SevenNet-l3i5 (machine-learned potential) gives Rb2AlF6 (space group #164) a V/N of 16.7 Å3/atom.
PET-MAD-S 1.6 (machine-learned potential) gives YPt3P (space group #99) (-1% isotropic strain within the (001) plane) a V/N of 17.3 Å3/atom.
HSE06 gives VRu2Zn (space group P4/mmm) (at 8 GPa) a V/N of 12.8 Å3/atom.
MACE-MPA-0 (machine-learned potential) predicts that MoMnIrGe (space group #44) has a V/N of 14.2 Å3/atom.
r2SCAN gives Hf2FeRh (space group P4/mmm) a V/N of 16.4 Å3/atom.
HSE06+D3(BJ) predicts that AgAuS (space group P21/m) (-2% biaxial strain in the (100) plane) has a V/N of 21.0 Å3/atom.
LDA gives MgYZn2Ga (space group #119) a V/N of 18.1 Å3/atom.
r2SCAN+D3(BJ) gives CaClAt (space group #129) a V/N of 29.7 Å3/atom.
revPBE0 predicts that Ga4BAs5 (space group I-4m2) (-2% uniaxial strain along [100]) has a V/N of 20.9 Å3/atom.
PET-OMat-S (machine-learned potential) predicts that B3P2Bi (space group P3m1) has a V/N of 14.6 Å3/atom.
PBEsol predicts that CsAuZnTe2 (space group #67) has a V/N of 33.3 Å3/atom.
PET-OMat-S (machine-learned potential) predicts that chalcopyrite ZnGeAs2 (space group I-42d) has a V/N of 23.6 Å3/atom. As measured, it has a volume of 22.40 Å³/atom (diffraction).
PET-OMAD-S+D3(BJ) (machine-learned potential) predicts that sodium tetrathioarsenate (space group #31) has a V/N of 25.6 Å3/atom.
PBEsol gives stannite-type copper cadmium tin selenide (-3.6% isotropic strain within the (100) plane) a V/N of 23.4 Å3/atom. Experiment gives unstrained Cu2CdSnSe4 (I-42m) a volume of 24.26 Å³/atom (diffraction).
HSE06 gives Zr2TiAg3Zn3In3 (space group Cmm2) a V/N of 18.6 Å3/atom.
HISS predicts that WNbFe (space group #74) has a V/N of 15.5 Å3/atom.
rigid-ion Morse (force field) predicts that Sr3GeO5 (space group #215) (at a pressure of 5 GPa) has a V/N of 16.3 Å3/atom.
HSE03 predicts that Al2SbAs (space group #123) has a V/N of 20.9 Å3/atom.
PBEsol predicts that BeCdZn2S4 (space group #121) has a V/N of 18.9 Å3/atom.
HSE06 predicts that InAlPSb (space group #25) has a V/N of 27.0 Å3/atom.
r2SCAN predicts that Zr2PdSi2 (space group P4/mbm) has a V/N of 16.9 Å3/atom.
PBEsol predicts that AgGaCl3Br (space group #1) has a V/N of 29.5 Å3/atom.
BEEF-vdW gives Sc4CuAgGa6 (space group #42) a V/N of 18.0 Å3/atom.
PET-OMAD-S (machine-learned potential) predicts that SrTl (space group #221) has a V/N of 32.7 Å3/atom. Experimentally, it has a volume of 32.58 Å³/atom (diffraction).